Simulation summary

[DFT (PBE)] rutile TiO2, uniaxial strain ∥ [001]: -2%: lowest zone-centre optic mode frequency (negative when imaginary) = 29.82 cm^-1, average high-frequency dielectric constant = 7.782, long-wavelength index of refraction (isotropic average) = 2.790; vs experiment: unstrained TiO2 (P42/mnm): electronic permittivity 6.34 (average over crystal directions); unstrained TiO2 (rutile, P42/mnm): refractive index 2.616 (at 589 nm, lower of two principal indices)
[MACE-MPA-0+D3(BJ) (machine-learned potential)] Y2ZnZrO6 (yttrium zinc zirconium oxide) (P21/c): lowest zone-centre optic mode frequency (negative when imaginary) = 57.26 cm^-1
[DFT (PBE)] HfZrS4 (P-4m2): lowest zone-centre optic mode frequency (negative when imaginary) = -69.66 cm^-1
[r2SCAN+D4+SOC] InSe (indium selenide), 2D form: lowest zone-centre optic mode frequency (negative when imaginary) = 38.25 cm^-1
[DFT (PBEsol)] HfSnO4 (hafnium tin oxide) (Cmmm), -0.75% biaxial strain parallel to (001): lowest zone-centre optic mode frequency (negative when imaginary) = 111.3 cm^-1, average high-frequency dielectric constant = 4.515
[MACE-MPA-0 (machine-learned potential)] LaSn2TaO6 (lanthanum tin tantalum oxide) (C2/m): lowest zone-centre optic mode frequency (negative when imaginary) = -78.38 cm^-1
[MACE-MPA-0 (machine-learned potential)] Cd2BaPSb (P3m1): lowest zone-centre optic mode frequency (negative when imaginary) = 58.49 cm^-1
[PET-OMat-S (machine-learned potential)] AlInBN3 (P3m1): lowest zone-centre optic mode frequency (negative when imaginary) = -62.42 cm^-1
[MACE-MPA-0+D3(BJ) (machine-learned potential)] Ba3Pb2O7 (barium lead oxide) (I4/mmm): lowest zone-centre optic mode frequency (negative when imaginary) = 49.77 cm^-1
[r2SCAN meta-GGA] Sc2AlN3 (scandium aluminum nitride) (P-3m1): lowest zone-centre optic mode frequency (negative when imaginary) = 186.6 cm^-1, average high-frequency dielectric constant = 8.036, long-wavelength index of refraction (isotropic average) = 2.835
[optB88-vdW] 1T-HfSe2: lowest zone-centre optic mode frequency (negative when imaginary) = 95.36 cm^-1
[PBE+D3(BJ)] MoSSe (P63mc), +1.5% biaxial strain in the (0001) plane: lowest zone-centre optic mode frequency (negative when imaginary) = 31.27 cm^-1, average high-frequency dielectric constant = 13.92
[BLYP] wurtzite InSb (P63mc): lowest zone-centre optic mode frequency (negative when imaginary) = 32.53 cm^-1
[rev-vdW-DF2] h-BN (P63/mmc), -2.4% uniaxial strain along [0001]: lowest zone-centre optic mode frequency (negative when imaginary) = 41.26 cm^-1
[EAM (force field)] intermetallic Cu4Co3Ni (P4/mmm): lowest zone-centre optic mode frequency (negative when imaginary) = 74.47 cm^-1
[r2SCAN meta-GGA] wurtzite MgTe: lowest zone-centre optic mode frequency (negative when imaginary) = 41.65 cm^-1, average high-frequency dielectric constant = 4.948, long-wavelength index of refraction (isotropic average) = 2.224, birefringence (n_e − n_o) = 0.021
[DFT (PBEsol)] AlH3 (aluminum hydride) (R-3c), -0.8% biaxial strain parallel to (0001): lowest zone-centre optic mode frequency (negative when imaginary) = 284.0 cm^-1
[revPBE] Ga3PAs2 (P3m1): lowest zone-centre optic mode frequency (negative when imaginary) = 56.60 cm^-1
[vdW-DF-C09] intermetallic Ba3Al2Pb2 (Immm): lowest zone-centre optic mode frequency (negative when imaginary) = 33.11 cm^-1
[DFT (PBEsol)] Tl3AsS3 (R3m), -2% biaxial strain parallel to (11-20): lowest zone-centre optic mode frequency (negative when imaginary) = 26.43 cm^-1
[DFT (PBEsol)] rock-salt ScN (Fm-3m), +1% biaxial strain in the (001) plane: lowest zone-centre optic mode frequency (negative when imaginary) = 275.2 cm^-1
[DFT (PBE)] intermetallic NiCu2Ru (P4/mmm): lowest zone-centre optic mode frequency (negative when imaginary) = 149.7 cm^-1
[PET-OMat-S (machine-learned potential)] ordered Ga0.6Al0.4P (R3m), in the Ga3Al2As5 lattice: lowest zone-centre optic mode frequency (negative when imaginary) = 57.92 cm^-1
[PET-OMat-S (machine-learned potential)] ordered Al0.75In0.25 (I4/mmm), +2% biaxial strain parallel to (001): lowest zone-centre optic mode frequency (negative when imaginary) = 122.3 cm^-1